Computed values

## CaMgMnN2 [P-3m1]
hybrid DFT (HSE06) results
volume: 13.0 Å³ per atom

## Ge$_2$La$_2$Pt [I4$_1$/amd, tetragonal]
DFT (r2SCAN) results
volume: 24.8 Å³ per atom

## CPt$_3$Te [P$\bar{1}$, triclinic]
r²SCAN+rVV10 results
volume: 17.7 Å³ per atom

## AlCr$_2$La$_2$N$_5$ [Cmcm, orthorhombic]
DFT (r2SCAN) results
volume: 13.0 Å³ per atom

## AsF$_5$MnYb$_3$ [P6$_3$mc, hexagonal]
r²SCAN+U results
volume: 16.3 Å³ per atom

## AlBiSi$_2$ [I4/mmm, tetragonal]
r²SCAN+rVV10 results
volume: 22.6 Å³ per atom

## Ga$_2$Ge$_3$N$_4$ [P2$_1$, monoclinic]
DFT (r2SCAN) results
volume: 13.7 Å³ per atom

## GaRhF6 [Imma]
DFT (r2SCAN) results
volume: 16.5 Å³ per atom

## Ca$_2$GaN$_3$Sn [P$\bar{1}$, triclinic]
DFT (r2SCAN) results
volume: 15.2 Å³ per atom

## F$_6$Hg$_2$Pb [Cmce, orthorhombic]
DFT (r2SCAN) results
volume: 15.3 Å³ per atom

## MnS$_2$ [Fd$\bar{3}$m, cubic]
r²SCAN+rVV10 results
volume: 18.2 Å³ per atom
expt.: MnS2 (Pa-3): volume = 18.76 Å³/atom (diffraction)

## Co$_5$Fe$_2$Ga [P4/mmm, tetragonal]
DFT-PBEsol results
volume: 11.0 Å³ per atom

## AgAsMn$_4$Te$_3$ [Pmm2, orthorhombic]
r²SCAN+rVV10 results
volume: 25.8 Å³ per atom

## AsCdRb [P4/nmm, tetragonal]
r²SCAN+rVV10 results
volume: 28.8 Å³ per atom

## AsBMg$_4$Se$_4$ [Cm, monoclinic]
r²SCAN+rVV10 results
volume: 20.3 Å³ per atom

## AlO$_5$RuV [P4/nmm, tetragonal]
r²SCAN+U results
volume: 12.2 Å³ per atom

## MgP$_4$Pd$_5$ [P2/m, monoclinic]
r²SCAN+rVV10 results
volume: 15.7 Å³ per atom

## Ni$_2$SiSr [Pmmn, orthorhombic]
DFT (r2SCAN) results
volume: 18.3 Å³ per atom

## AgAlTe$_2$ [I$\bar{4}$2d, tetragonal]
DFT (r2SCAN) results
volume: 30.7 Å³ per atom
expt.: volume = 29.31 Å³/atom (diffraction)

## As$_2$GeY$_2$ [P3m1, trigonal]
DFT (r2SCAN) results
volume: 24.6 Å³ per atom

## Ag$_2$Mn$_3$O$_{14}$P$_4$ [P$\bar{1}$, triclinic]
r²SCAN+U results
volume: 11.9 Å³ per atom
expt.: volume = 12.12 Å³/atom (diffraction)

## Ge$_2$O$_5$W [P2$_1$/c, monoclinic]
DFT (r2SCAN) results
volume: 12.8 Å³ per atom

## Cu$_3$GdO$_3$ [Pccn, orthorhombic]
DFT (r2SCAN) results
volume: 13.9 Å³ per atom

## Ag$_4$NiPa [Pmmn, orthorhombic]
DFT (r2SCAN) results
volume: 17.9 Å³ per atom

## BRu$_3$ [P6$_3$22, hexagonal]
DFT (r2SCAN) results
volume: 12.3 Å³ per atom

## C$_2$F$_{14}$LiP [P$\bar{1}$, triclinic]
r²SCAN+rVV10 results
volume: 12.0 Å³ per atom

## Mn$_{12}$RuSn$_3$ [Im$\bar{3}$m, cubic]
DFT (r2SCAN) results
volume: 15.5 Å³ per atom

## AgFe$_2$Pd [Pmma, orthorhombic]
DFT (r2SCAN) results
volume: 14.0 Å³ per atom

## GeMn$_2$Se$_6$Ta [P312, trigonal]
r²SCAN+rVV10 results
volume: 25.3 Å³ per atom

## AgO$_5$TiV [P2$_1$/m, monoclinic]
DFT (r2SCAN) results
volume: 12.5 Å³ per atom

## Be$_{13}$C$_5$N$_2$ [P$\bar{3}$m1, trigonal]
DFT (r2SCAN) results
volume: 7.0 Å³ per atom

## Bi$_7$Ge$_8$Hg$_5$ [P2$_1$/m, monoclinic], without spin polarization
r²SCAN+rVV10 results
volume: 28.3 Å³ per atom